| compound | space group | case | theory | remark | work function [eV] | experiment |
|---|---|---|---|---|---|---|
| cobalt monophosphide (CoP) | Pnma | (100) slab, 10.0 Å film | LDA | - | 5.35 | - |
| trigonal tellurium (0001) | P3121 | 9.9 Å film | PBEsol+SOC | - | 4.64 | Te (P3121): work function 4.7 eV (contact potential) |
| TaNb2CN2 | Immm | (001) surface, 9.5 Å film | rev-vdW-DF2 | - | 3.78 | - |
| tetragonal iron(II) telluride | - | 2D form, 4 layers | rev-vdW-DF2 | - | 4.54 | FeTe (P4/nmm): work function 4.43 eV (film, 10 layers, (001) face, UPS) |
| GaAl2 (001) | Immm | 8.7 Å film | r2SCAN | - | 4.02 | - |
| Ta2PdS6 | C2/m | 2D form, 1 layer | LDA | - | 5.81 | - |
| NiSi2 | Fm-3m | (111) surface, 12.4 Å film | PBEsol | - | 4.56 | NiSi2 (Fm-3m): work function 5.03 eV |
| ordered In0.5Al0.5Bi (010) | Amm2 | 9.1 Å film | PBE+D3(BJ) | - | 4.17 | - |
| LaGa2 | - | (10-11)-oriented film, about 9 Å thick, with Ag for the outermost Ga | PBEsol | - | 2.99 | - |
| carbon (C) | Fmmm | 2D form, 3 layers | LAK | - | 4.23 | C (graphene monolayer, P63/mmc): work function 4.4 eV (monolayer, UPS) |
| YHg | Pm-3m | (110) surface, 10.4 Å film | PBEsol | - | 3.59 | - |
| BiSb3Te6 | - | iodine on the tellurium site (I_Te) (site 3 of 6) in a sheet, 1 in 18 | r2SCAN | doubtful | 4.46 | - |
| L10 MnGa (110) | - | 7.7 Å film | AM05 | - | 4.33 | - |
| FeB-type LaSi | Pnma | (010) surface, 5.9 Å film | r2SCAN | - | 2.96 | - |
| ZrSiC2 (11-20) | P3m1 | 4.9 Å film | PBEsol | - | 3.51 | - |
| PtAg (11-20) | P-6m2 | 8.4 Å film | PBE | - | 4.64 | - |
| Au6Cu (11-20) | R-3m | 7.3 Å film | PBE | - | 4.98 | - |
| HfSnS2Se2 | Pm | 2D form, 2 layers | LDA | doubtful | 6.06 | - |
| Co3Ni (110) | P4/mmm | 5.2 Å film | PBEsol | - | 4.87 | - |
| bcc iron (111) | Im-3m | 8.2 Å film | PBE | - | 3.86 | work function 4.81 eV (bcc, single crystal, (111) face, photoemission) |
| tricobalt tetraselenide (Co3Se4) | - | (001)-oriented film, about 11 Å thick, with S for the outermost Se | PBEsol | - | 5.30 | - |
| rutile-type iridium dioxide (001) | - | 4.8 Å film | PBE | - | 4.89 | - |
| ZrBrCl (100) | P4/nmm | 11.6 Å film | PW91 | - | 3.86 | - |
| Hf2CO | R-3m | (10-10) surface, 5.6 Å film | r2SCAN | - | 4.02 | - |
| CoAl6 | - | (100)-oriented film, about 9 Å thick ({310} on the underlying cubic axes), with Cu for the outermost Al | PBE | - | 4.46 | - |
| B2CTe | P3m1 | 2D form, 1 layer | rev-vdW-DF2 | doubtful | 3.21 | - |
| ordered Sn0.5Ge0.5 (0001) | R-3m | 21.2 Å film, hydrogen-capped | PBE+D3(BJ) | - | 4.49 | - |
| MgIn2Sb (010) | Cm | 6.2 Å film | PBE+D3(BJ) | - | 4.02 | - |
| CoFe | - | (100)-oriented film, about 8 Å thick | PBE+rVV10L | - | 4.16 | - |
| Ni3Sn | Pmmn | (100) surface, 8.5 Å film | PBE | - | 4.72 | - |
| C40 NbSi2 | P6422 | (0001) surface, 13.1 Å film | r2SCAN | - | 4.02 | NbSi2 (P6222): work function 4.2 eV |
| diyttrium carbide electride (11-20) | R-3m | 5.3 Å film | PBEsol | - | 2.97 | Y2C (R-3m): work function 2.9 eV (polycrystal, photoelectron spectroscopy) |